Calculated properties

Q: What does GGA-PBEsol give for Cd4ZrSc3Bi4 in I-42m?
A: The volume is 25 Å³/atom.

Q: What does GGA-PBEsol give for the ordered SrMg<sub>0.5</sub>Zn<sub>0.5</sub> (110) surface in Fm-3m (5.6 Å thick film)?
A: The work function is 2.8 eV.

Q: What does PET-OMAD-S (machine-learned potential) give for a tin-on-antimony substitution in BiSbTe in Pnma (1 in every 8 substituted)?
A: The substitution energy is 0.1 eV.

Q: What does r²SCAN give for CuCrO2 in Cmcm?
A: The largest spin moment on one atom is 2.555 μB.
When CuCrO2 (R-3m) is measured, the ordered moment is 2.8 μB (single crystal, for Cr, 5 K, neutron diffraction).

Q: What does r²SCAN give for the ZnAgAu<sub>2</sub> (110) surface in P4/mmm (10.4 Å thick film) (remark: doubtful)?
A: The work function is 4.6 eV.

Task: estimate the HSE result for Ni<sub>2</sub>PtCo<sub>3</sub>FeMn in P2/m.
Answer: density of states within about 0.4 eV of the Fermi level 0.360 states/eV per atom, spin polarisation near the Fermi level -40.38 % and largest spin moment on one atom 4.053 μB

Task: estimate the BEEF-vdW result for Ga<sub>3</sub>YLa<sub>2</sub>In<sub>3</sub> in Amm2.
Answer: volume 26 Å³/atom

Task: estimate the r2SCAN+SOC result for the Zn<sub>2</sub>BaSb<sub>2</sub> (100) surface in P4/nmm (7.6 Å thick film) (remark: doubtful: it includes the strain energy of another functional's geometry).
Answer: surface energy 0.4 J/m2

Task: estimate the HISS result for a (100) thin film of SrTeO<sub>4</sub> (≈8 Å thick, O → S substitution at the outermost O sites).
Answer: electron affinity 5.7 eV

Q: What does WC give for NaH<sub>3</sub>Co<sub>2</sub>Mo<sub>2</sub>O<sub>10</sub> in C2/m?
A: The largest spin moment on one atom is 2.576 μB.

Q: What does PET-OMat-S (machine-learned potential) give for InCuNi<sub>2</sub> in I-4m2 (remark: without LO-TO splitting)?
A: The highest zone-center phonon frequency is 233 cm-1.

Q: What does HSE give for Mg3TaPd4 in P4/mmm?
A: The calculated band gap is 0.0 eV.

Q: What does HSE give for a neutral carbon self-interstitial in Zr<sub>3</sub>MgC<sub>2</sub> in P6<sub>3</sub>/mmc (36 atoms per supercell, pure elements as reference) (remark: doubtful: it includes the strain energy of another functional's geometry)?
A: The formation energy is 0.4 eV.

Q: What does OFR2 give for a neutral oxygen vacancy in AlSr<sub>3</sub>O in Pm-3m (40 atoms per supercell, pure elements as reference) (remark: doubtful)?
A: The formation energy is 6.2 eV.

Task: estimate the GGA-PBEsol result for Cd3ZnS3Te in Cm.
Answer: bulk modulus 56 GPa

Q: What does BEEF-vdW give for neutral antisite tin on the titanium sublattice (next to 2 Sn and 10 Ti) in SnTi<sub>8</sub> in I4/mmm (27-site supercell, μ_Sn at the Sn-rich limit) (remark: doubtful: it includes the strain energy of another functional's geometry)?
A: The formation energy is -0.4 eV.